Simulation summary

At the BEEF-vdW level, MnBaF4 (space group Cmc21, No. 36) shows a spin magnetic moment μS on the manganese atom of 4.19 μ_B. Experimentally, MnBaF4 (Cmc21) has an ordered moment of 4.8 μB (for Mn, neutron diffraction).